crystal & space group & case & theory & calculated energy band gap [eV] & lab value \\
\hline
SrCrO4 & Pnma & on the lattice of BaCrO4 & r2SCANh & 3.57 & unstrained SrCrO4 (P21/c): band gap 2.44 eV (powder, UV-visible diffuse reflectance) \\
CaAuAs & P-6m2 & +1.2% uniaxial strain along [1-100] & MS-PBEl & 0.00 & - \\
silicon carbide (SiC) & P3m1 & +1% uniaxial deformation along [1$\bar{1}$00] & B1WC & 2.63 & unstrained SiC (4H, P63mc): band gap 3.26 eV (below 5 K) \\
LaIr$_{2}$Sn$_{2}$ & I4/mmm & lattice fixed to that of LaIr$_{2}$Ga$_{2}$ & hybrid DFT (HSE06) & 0.00 & - \\
MnRh$_{2}$In & P4/mmm & +2% equibiaxial strain in (001) & DFT (r2SCAN) & 0.00 & - \\
Hg$_{2}$SiTe$_{4}$ & I$\bar{4}$2m & - & BLYP & 0.73 & - \\
Mg$_{2}$Zn$_{5}$STe$_{6}$ & Cm & lattice fixed to that of Mg$_{2}$Cd$_{5}$STe$_{6}$ & hybrid DFT (HSE06) & 1.65 & - \\
hexagonal strontium nickelate & - & pressure: 3 GPa & revM06 & 5.00 & - \\
Y$_{2}$Sc$_{2}$InN$_{5}$ & C2/m & - & hybrid DFT (HSE06) & 1.98 & - \\
Ga2Al2PAs3 & P3m1 & -1% uniaxial strain along [0001] & hybrid DFT (HSE06) & 1.82 & - \\
HfFe2 & Fd-3m & spins parallel & DFT (r2SCAN) & 0.00 & - \\
WNi$_{2}$ & Cmcm & +2% equibiaxial strain in (001) & DFT-PBEsol & 0.00 & - \\